Computed values

We ran PET-OMat-S (machine-learned potential) on B31 NiSi and found that its Hill-averaged shear modulus G_H is 62.53 GPa, its Hill-averaged Young's modulus is 166.5 GPa, its Poisson's ratio (Hill) is 0.331, its polycrystalline P-wave velocity is 6.455 km s⁻¹, its polycrystalline transverse sound velocity is 3.243 km s⁻¹ and its Debye characteristic temperature from elastic data is 471.4 K. As measured, NiSi (Pnma) has a Debye temperature of 497 K (single crystal, calorimetric, T^3 term of the low-temperature specific heat). As measured, NiSi (Pnma) has a Young's modulus of 132 GPa (average in polycrystalline thin film).
When tetragonal titanium tungsten germanide Ti₄WGe₃ [I4/mcm] is calculated with PET-OMAD-S (machine-learned potential), the Hill-averaged shear modulus G_H is 63.57 GPa, the Hill-averaged Young's modulus is 167.4 GPa, the elastic tensor component C11 is 291.0 GPa, the elastic tensor component C12 is 102.9 GPa, the elastic tensor component C13 is 77.20 GPa and the elastic tensor component C33 is 276.0 GPa.
We ran MACE-MPA-0 (machine-learned potential) on tetragonal TaVMnOs intermetallic [I4/mmm] and found that its Hill-averaged shear modulus G_H is 77.80 GPa, its Hill-averaged Young's modulus is 211.9 GPa, its maximum zone-centre vibrational frequency of the computational cell is 256.1 cm⁻¹, its ΔE_mix vs. P4/mmm Ta₂MnOs and P4/mmm V₂MnOs is 63.90 meV/atom, its Poisson's ratio (Hill) is 0.362 and its polycrystalline P-wave velocity is 5.060 km s⁻¹.
When rhombohedral Ti₃W₄ intermetallic [R3̄m] is calculated with PET-OMAD-S (machine-learned potential), the Hill-averaged shear modulus G_H is 48.40 GPa, the Hill-averaged Young's modulus is 134.2 GPa, the elastic tensor component C11 is 267.9 GPa, the elastic tensor component C12 is 167.5 GPa, the elastic tensor component C13 is 158.7 GPa and the elastic tensor component C33 is 265.0 GPa.
When tetragonal Co₄PdPt₄Ni₄ intermetallic [I4/m] is calculated with EAM (force field), the Hill-averaged shear modulus G_H is 54.84 GPa, the Hill-averaged Young's modulus is 151.0 GPa, the elastic tensor component C11 is 248.4 GPa, the elastic tensor component C12 is 171.0 GPa, the elastic tensor component C13 is 186.3 GPa and the elastic tensor component C33 is 247.2 GPa.
When Ta5Fe [P4/mmm] is calculated with EAM (force field), the Hill-averaged shear modulus G_H is 59.64 GPa, the Hill-averaged Young's modulus is 160.5 GPa, the elastic tensor component C11 is 207.6 GPa, the elastic tensor component C12 is 152.9 GPa, the elastic tensor component C13 is 145.2 GPa and the elastic tensor component C33 is 263.1 GPa.
We ran PET-OMat-S (machine-learned potential) on CsRb2Cr3Se6 [Cm] and found that its Hill-averaged shear modulus G_H is 24.08 GPa, its Hill-averaged Young's modulus is 60.58 GPa, its maximum zone-centre vibrational frequency of the computational cell is 244.1 cm⁻¹, its ΔE_mix vs. R3m RbCrSe₂ and R3m CsCrSe₂ is 3.029 meV/atom, its Poisson's ratio (Hill) is 0.258 and its polycrystalline P-wave velocity is 3.845 km s⁻¹.
We ran PBEsol on tetragonal lithium silver aluminum selenide LiAgAl₂Se₄ [I4̄] and found that its Hill-averaged shear modulus G_H is 17.84 GPa, its Hill-averaged Young's modulus is 47.72 GPa, its elastic tensor component C11 is 65.87 GPa, its elastic tensor component C12 is 38.98 GPa, its elastic tensor component C13 is 42.37 GPa and its elastic tensor component C33 is 61.00 GPa.
We ran PBEsol on orthorhombic In₅PAs₂Sb₂ [Imm2] and found that its Hill-averaged shear modulus G_H is 24.60 GPa, its Hill-averaged Young's modulus is 63.61 GPa, its Poisson's ratio (Hill) is 0.293, its empirically estimated Vickers hardness is 3.714 GPa, its polycrystalline P-wave velocity is 3.899 km s⁻¹ and its polycrystalline transverse sound velocity is 2.109 km s⁻¹.
When monoclinic manganese titanium sulfide Mn₂TiS₄ [C2/m] is calculated with r2SCAN (remark: doubtful), the Hill-averaged shear modulus G_H is 32.14 GPa, the Hill-averaged Young's modulus is 81.72 GPa, the Poisson's ratio (Hill) is 0.271, the polycrystalline P-wave velocity is 5.236 km s⁻¹, the polycrystalline transverse sound velocity is 2.933 km s⁻¹ and the Debye characteristic temperature from elastic data is 369.8 K.
We ran PET-OMat-S (machine-learned potential) on orthorhombic Hf₂Mg₂SbAs [Cmcm] and found that its Hill-averaged shear modulus G_H is 31.73 GPa, its Hill-averaged Young's modulus is 82.38 GPa, its maximum zone-centre vibrational frequency of the computational cell is 276.2 cm⁻¹, its ΔE_mix vs. I4/mmm MgHfSb and I4/mmm MgHfAs is 21.46 meV/atom, its Poisson's ratio (Hill) is 0.298 and its polycrystalline P-wave velocity is 3.806 km s⁻¹.
We ran EAM (force field) on rhombohedral Fe₅Co₂ intermetallic [R3̄m] and found that its Hill-averaged shear modulus G_H is 74.11 GPa, its Hill-averaged Young's modulus is 195.7 GPa, its elastic tensor component C11 is 318.1 GPa, its elastic tensor component C12 is 129.5 GPa, its elastic tensor component C13 is 97.73 GPa and its elastic tensor component C33 is 347.4 GPa.
When tetragonal titanium manganese telluride Ti₄MnTe₄ [I4/m] is calculated with MACE-MPA-0 (machine-learned potential), the Hill-averaged shear modulus G_H is 21.37 GPa, the Hill-averaged Young's modulus is 57.00 GPa, the elastic tensor component C11 is 76.34 GPa, the elastic tensor component C12 is 59.00 GPa, the elastic tensor component C13 is 41.60 GPa and the elastic tensor component C33 is 78.35 GPa.
When rhombohedral magnesium hafnium carbide MgHf₂C [R3̄m] is calculated with SevenNet-0 (machine-learned potential), the Hill-averaged shear modulus G_H is 32.62 GPa, the Hill-averaged Young's modulus is 87.33 GPa, the elastic tensor component C11 is 174.6 GPa, the elastic tensor component C12 is 60.48 GPa, the elastic tensor component C13 is 56.09 GPa and the elastic tensor component C33 is 127.5 GPa.
When RuCo3Ni3 [R3m] is calculated with SevenNet-0 (machine-learned potential), the Hill-averaged shear modulus G_H is 64.50 GPa, the Hill-averaged Young's modulus is 176.9 GPa, the elastic tensor component C11 is 355.1 GPa, the elastic tensor component C12 is 211.1 GPa, the elastic tensor component C13 is 146.5 GPa and the elastic tensor component C33 is 346.4 GPa.
We ran PET-MAD-S 1.6 (machine-learned potential) on monoclinic Pb₃SSeTe [P2₁/m] and found that its Hill-averaged shear modulus G_H is 11.76 GPa, its Hill-averaged Young's modulus is 28.87 GPa, its Poisson's ratio (Hill) is 0.228, its polycrystalline P-wave velocity is 2.221 km s⁻¹, its polycrystalline transverse sound velocity is 1.319 km s⁻¹ and its Debye characteristic temperature from elastic data is 132.7 K.